Calculated properties

crystal & symmetry & system & theory & remark & result & lab value \\
\hline
β-lithium gallate & - & - & HSE06 & - & computed least direct gap 5.09 eV & band gap 5.6 eV (powder, optical band gap) \\
Mg$_{9}$Ni$_{8}$O$_{18}$ & #150 & - & r2SCAN+U & - & density 4.96 g/cm³; energy above competing phases 43 meV/atom & - \\
Co$_{2}$Fe$_{9}$Si$_{4}$V & #166 & - & r2SCAN & - & energy of formation -0.27 eV/atom & - \\
Li$_{5}$NaS$_{3}$Se$_{3}$Zn$_{3}$ & #157 & - & r2SCAN & without LO-TO splitting & top optical phonon 422 cm-1 & - \\
O$_{11}$Sr$_{4}$V$_{4}$ & #6 & - & r2SCAN+U with the gap of HSE06, with independent particles & - & film's extinction coefficient k at 365 nm 0.44; film's refractive index n at 365 nm 1.72 & - \\
α-quartz SiO2 & P3221 & (01-11) surface & r2SCAN & - & surface energy 1.26 J/m2 & SiO2 (quartz, P3121): mean surface energy 0.78 J/m² (powder) \\
S$_{2}$Te$_{7}$ & #5 & - & r2SCAN+rVV10 & - & volume 31.7 Å³/atom & - \\
Al$_{2}$MoO$_{6}$ & #136 & - & r2SCAN & - & volume 9.6 Å³/atom & - \\
Al$_{2}$Mo$_{3}$RuTc$_{4}$(111) surface & #123 & - & PBEsol & - & surface energy 2.91 J/m2 & - \\
CuKO$_{4}$Rh$_{2}$ & #164 & temperature: 300 & r2SCAN+U & - & lattice thermal conductivity along c at 300 K by the Boltzmann equation in r2SCAN+U 13.46 W/(m K) & - \\
Cu$_{5}$SnTh & #62 & - & r2SCAN+rVV10 & - & net moment 0.00 μB/atom & - \\
cesium auride (CsAu) & #225 & - & HSE06 with spin-orbit coupling where it matters, at 300 K & - & density-of-states mass of the holes in HSE06 1.49 mₑ & - \\
AuGaO$_{2}$ & #166 & - & HSE06 & - & computed band gap 1.05 eV & - \\
Pt$_{2}$Se$_{4}$Th & #131 & - & Meep, on r2SCAN with the gap of HSE06 & - & wire-grid extinction ratio at 248 nm 39.0 dB; wire-grid transmittance at 248 nm 43 % & - \\
CoOsRe$_{3}$ & #63 & - & r2SCAN & - & shear modulus 190 GPa; Young's modulus 483 GPa & - \\
Na2In2Bi2Sb5As & Pmn21 & - & r2SCAN & - & volume 32.8 Å³/atom & - \\